As measured, AlSb (F-43m) has a volume of 28.86 Å³/atom (diffraction). r²SCAN+D3(BJ) gives aluminum antimonide (AlSb) [R-3m, rhombohedral] a volume per atom of 23.2 Å³/atom.
WC predicts that ordered Sc0.5Al0.5N [P-4m2, tetragonal] has a volume per atom of 12.4 Å³/atom.
PBE predicts that In6Sb2AsP3 [P31m, trigonal] has a volume per atom of 30.1 Å³/atom.
r2SCAN gives ordered Sn0.5Ge0.5O2 [Cmmm, orthorhombic] a volume per atom of 10.7 Å³/atom.
PBE gives Sc2GeSiO7 [Cm, monoclinic] a volume per atom of 12.3 Å³/atom.
PBEsol gives InGa2Al3N6 [Cm] a volume per atom of 11.5 Å³/atom.
PBE predicts that ordered NiGe0.5Si0.5 [Pmn2_1, orthorhombic] has a volume per atom of 13.0 Å³/atom.
PET-OMat-S (machine-learned potential) gives ordered Ba0.2Ca0.8 [I4/m, tetragonal] a volume per atom of 46.0 Å³/atom.